When anatase hafnia is calculated with the RPA on formation and cohesion (on r2SCAN's orbitals), the formation energy by the RPA is -3.73 eV per atom and the cohesive energy by the RPA is 7.48 eV per atom. In the lab, HfO2 (monoclinic, P21/c) shows a cohesive energy of 7.81 eV per atom (atomization enthalpy at 298 K, thermochemical cycle). In the lab, HfO2 (phase not stated) shows a formation enthalpy of -271 kcal/mol (298 K).
When Ta3S2 (Aem2) is calculated with the RPA on formation and cohesion (on r2SCAN's orbitals), the formation energy by the RPA is -0.85 eV per atom and the cohesive energy by the RPA is 6.79 eV per atom.
When rock-salt NbC (Fm-3m) is calculated with the RPA on formation and cohesion (on r2SCAN's orbitals), the formation energy by the RPA is -0.66 eV per atom and the cohesive energy by the RPA is 7.69 eV per atom. Experimentally, it has a formation enthalpy of -33.3 kcal/mol and a cohesive energy of 8.136 eV per atom (B1).
When NiAs-type titanium monoantimonide is calculated with the RPA on formation and cohesion (on r2SCAN's orbitals) (remark: from hcp Ti), the formation energy by the RPA is -0.56 eV per atom. Experimentally, it has a formation enthalpy of -127 kJ/mol (give or take 0.025, at 298 K, by direct synthesis calorimetry).
When rock-salt SrSe (Fm-3m) is calculated with the RPA on formation and cohesion (on r2SCAN's orbitals), the formation energy by the RPA is -2.37 eV per atom and the cohesive energy by the RPA is 4.32 eV per atom. Measurements on it find a formation enthalpy of -385.8 kJ/mol, or -1.999 eV/atom (298 K) and a cohesive energy of 191 kcal/mol (298 K).
We ran the RPA on formation and cohesion (on r2SCAN's orbitals) on N4ThY3 (#221) and found that its formation energy by the RPA is -1.79 eV per atom.
We ran the RPA on formation and cohesion (on r2SCAN's orbitals) on WCo2Zn (Fm-3m) (remark: from ferromagnetic hcp Co) and found that its formation energy by the RPA is 0.10 eV per atom.
We ran the RPA on formation and cohesion (on r2SCAN's orbitals) on tetragonal indium monotelluride (remark: from fcc In) and found that its formation energy by the RPA is -0.38 eV per atom. Experimentally, it has a formation enthalpy of -17.2 kcal/mol (298 K).
We ran the RPA on formation and cohesion (on r2SCAN's orbitals) on BaAl4 (I4/mmm) and found that its formation energy by the RPA is -0.34 eV per atom and its cohesive energy by the RPA is 3.28 eV per atom. Measurements on it find a formation enthalpy of -28 kcal/mol (298 K).
We ran the RPA on formation and cohesion (on r2SCAN's orbitals) on Hf7N10Sc2 (#2) and found that its formation energy by the RPA is -1.85 eV per atom and its cohesive energy by the RPA is 7.11 eV per atom.
When Be4O5Sr (#5) is calculated with the RPA on formation and cohesion (on r2SCAN's orbitals), the formation energy by the RPA is -3.04 eV per atom and the cohesive energy by the RPA is 5.69 eV per atom.
When As2HfMg (#141) is calculated with the RPA on formation and cohesion (on r2SCAN's orbitals) (remark: from grey As), the formation energy by the RPA is -0.82 eV per atom.
We ran the RPA on formation and cohesion (on r2SCAN's orbitals) on bowieite (rhodium(III) sulfide) and found that its formation energy by the RPA is -0.55 eV per atom and its cohesive energy by the RPA is 4.45 eV per atom. In the lab, Rh2S3 (Pbcn) shows a formation enthalpy of -260 kJ/mol (298 K, thermochemical tables) and a cohesive energy of 4.61 eV per atom.
We ran the RPA on formation and cohesion (on r2SCAN's orbitals) on cubic perovskite BaNbO3 (#221) and found that its formation energy by the RPA is -3.06 eV per atom and its cohesive energy by the RPA is 6.29 eV per atom.
When MgMoO4 (magnesium molybdate) (#2) is calculated with the RPA on formation and cohesion (on r2SCAN's orbitals), the formation energy by the RPA is -2.34 eV per atom and the cohesive energy by the RPA is 5.26 eV per atom. Experimentally, MgMoO4 (C2/m) has a formation enthalpy of -1400.8 kJ/mol (298 K).
When AsTe2TlZr2 (#164) is calculated with the RPA on formation and cohesion (on r2SCAN's orbitals) (remark: from hcp Zr), the formation energy by the RPA is -0.96 eV per atom.
We ran the RPA on formation and cohesion (on r2SCAN's orbitals) on N2ThY (#166) and found that its formation energy by the RPA is -1.66 eV per atom.
When DyO4Pa (#141) is calculated with the RPA on formation and cohesion (on r2SCAN's orbitals), the formation energy by the RPA is -4.03 eV per atom.
When Hg2Pd (#123) is calculated with the RPA on formation and cohesion (on r2SCAN's orbitals), the formation energy by the RPA is -0.21 eV per atom and the cohesive energy by the RPA is 1.66 eV per atom.
When Mg3Rh2Sr (#191) is calculated with the RPA on formation and cohesion (on r2SCAN's orbitals), the formation energy by the RPA is -0.29 eV per atom and the cohesive energy by the RPA is 3.11 eV per atom.
We ran the RPA on formation and cohesion (on r2SCAN's orbitals) on BC3Ta4 (#221) and found that its formation energy by the RPA is -0.73 eV per atom and its cohesive energy by the RPA is 8.13 eV per atom.
When YHf2NbC2N2 (R-3m) is calculated with the RPA on formation and cohesion (on r2SCAN's orbitals), the formation energy by the RPA is -1.41 eV per atom and the cohesive energy by the RPA is 7.37 eV per atom.
When AgAsCa2Se (#187) is calculated with the RPA on formation and cohesion (on r2SCAN's orbitals) (remark: from grey As), the formation energy by the RPA is -1.32 eV per atom.
When LiSiZn (#187) is calculated with the RPA on formation and cohesion (on r2SCAN's orbitals), the formation energy by the RPA is -0.16 eV per atom and the cohesive energy by the RPA is 2.49 eV per atom.